DFT results

| Compound | Space group | Functional | Result | measured |
|---|---|---|---|---|
| Ta2Zn3O8 | C2/c | DD-r2SCANH with spin-orbit coupling | calculated E_g 6.5 eV | band gap 4.5 eV (powder, UV-Vis diffuse reflectance) |
| CaTa2O6 | P-31m | r2SCAN+U, scaled to measurement | r²SCAN+U emission energy E_em of Mn²⁺ 2.43 eV | - |
| Sc2GeSe | R-3m | r2SCAN+rVV10 | elongation of the equilibrium morphology 1; ECS flatness 1; percentage of total facet area from the dominant form in the equilibrium morphology 95 %; average surface energy of the equilibrium crystal shape 0.91 J m⁻²; formation energy ΔE_f for a 5 nm crystallite -1.273 eV per atom; sphericity Ψ of the equilibrium particle shape 0.82 | - |
| RuH | Fm-3m | DFT-r2SCAN | magnetization M 0.0 μ_B/atom | - |